{"formula": "tetragonal potassium trichloride", "sg": "P4/mmm", "xc": "r2SCAN", "ΔE_f [eV per atom]": -1.15}
{"formula": "La3Se4", "sg": "I-43d", "case": "no spin", "xc": "r2SCAN", "ΔE_f [eV per atom]": -2.30, "experiment": "La3Se4 (I-43d): formation enthalpy -1340 kJ/mol (298 K)"}
{"formula": "monoclinic KLaGeS₄", "sg": "P2₁", "xc": "r2SCAN+rVV10", "ΔE_f [eV per atom]": -1.53}
{"formula": "AuIn2", "sg": "Fm-3m", "xc": "r2SCAN", "ΔE_f [eV per atom]": -0.31, "experiment": "formation enthalpy -18 kcal/mol (298.15 K)"}
{"formula": "Mg2ScNbO6", "sg": "R3", "xc": "PBE", "ΔE_f [eV per atom]": -2.92}
{"formula": "orthorhombic Pt₃As₂P₄", "sg": "Pbca", "xc": "r2SCAN", "ΔE_f [eV per atom]": -0.70}
{"formula": "hexagonal KTlHgF₆", "sg": "P6̄", "xc": "r2SCAN", "ΔE_f [eV per atom]": -2.12}
{"formula": "tetragonal La₃Ce₄Th₄", "sg": "I4/mmm", "xc": "r2SCAN", "ΔE_f [eV per atom]": 0.03}
{"formula": "triclinic PBr₂Cl", "sg": "P1̄", "xc": "r2SCAN+D4", "ΔE_f [eV per atom]": -0.55}
{"formula": "tetragonal HfCuSiAs", "sg": "P4/nmm", "xc": "r2SCAN", "ΔE_f [eV per atom]": -0.59}
{"formula": "PN2", "sg": "Pa-3", "xc": "PBE", "ΔE_f [eV per atom]": 0.78}
{"formula": "LiCrTcO4", "sg": "C2221", "xc": "r2SCAN+U", "ΔE_f [eV per atom]": -2.13}